HSEsol gives a sheet of PtSe2 (two layers, turned 180°, Se over Se) a computed E_gap of 1.40 eV.

DFT-PBEsol gives Co4Cu2NiPt (No. 10) (2 + 2 superlattice) a computed E_gap of 0.00 eV.

DFT-PBE predicts that BaO3Ti (No. 38) has a computed E_gap of 2.05 eV. Experimentally, BaO3Ti (tetragonal, P4mm) has a band gap of 3.3 eV.

DFT-PBEsol predicts that Mg2CdZnSe2S2 (C2/m) (2 + 2 superlattice) has a computed E_gap of 0.54 eV.

PBE+D3 gives a sheet of Se2Sn (two layers, parallel, Se over a deeper Se) a computed E_gap of 0.68 eV.

HSE06@PBE predicts that AlAs2Ga2InSb2 (No. 6) (1 + 1 superlattice) has a computed E_gap of 0.80 eV.

DFT-r2SCAN predicts that AgCuInNi (No. 123) (2 + 2 superlattice) has a computed E_gap of 0.00 eV.

rSCAN predicts that LiCuClBr (Pm) (1 + 1 superlattice) has a computed E_gap of 1.85 eV.

GW (G0W0 from PBE) gives AlGaPAs (P3m1) (3 + 3 superlattice) a computed E_gap of 1.85 eV.

HSE06@PBE predicts that GeO4Si (No. 31) has a computed E_gap of 4.94 eV.

DFT-HSE06 predicts that Mg3P2 (No. 224) has a computed E_gap of 1.76 eV. Experimentally, Mg3P2 (Ia-3) has a band gap of 1.6 eV (approximate value).

PBE+D3(BJ) gives AlGaIn2SSe3 (No. 156) (1 + 1 superlattice) a computed E_gap of 0.66 eV.

DFT-PBE predicts that a sheet of GaInO2 (two layers, turned 180°, O over In) has a computed E_gap of 0.00 eV.

DFT-PBEsol gives HfNZr (No. 113) (2 + 2 superlattice) a computed E_gap of 0.00 eV.

DFT-HSE06 predicts that a sheet of Se2Ti has a computed E_gap of 1.40 eV.

LDA (VWN) gives a sheet of GaInSSe a computed E_gap of 1.70 eV.

DFT-PBE predicts that Ba3BiSbSr (No. 44) (1 + 1 superlattice) has a computed E_gap of 0.00 eV.

DFT (LDA) gives a sheet of SSeSn (two layers, parallel, Se over Se) a computed E_gap of 0.68 eV.

HSE06@PBE gives a sheet of MoSe2 (two layers, turned 180°, Se over Se) a computed E_gap of 1.94 eV.

GW (G0W0 from PBE) predicts that AlInN2 (Cm) has a computed E_gap of 1.92 eV. In experiments on Al0.5In0.5N (alloy, wurtzite, P63mc), the optical gap is 2.56 eV (film, sputtered on sapphire, degenerate n-type 10^20-10^21 cm-3, Burstein-Moss shifted).

DFT-r2SCAN predicts that hcp Au (No. 194) has a computed E_gap of 0.00 eV. Experimentally, Au (Fm-3m) has a band gap of 0 eV (a metal, no gap).

vdW-DF2 gives MoSe2Te2W (No. 156) a computed E_gap of 0.67 eV.

DFT-PBE predicts that Co2GeNi2Si3 (No. 1) (2 + 2 superlattice) has a computed E_gap of 0.00 eV.

HSEsol gives Se2Zr (No. 164) (remark: doubtful: the step to a band edge, which was taken from another method's bands, may not hold here) a computed E_gap of 0.59 eV. Measurements on it find a band gap of 1.2 eV (1T).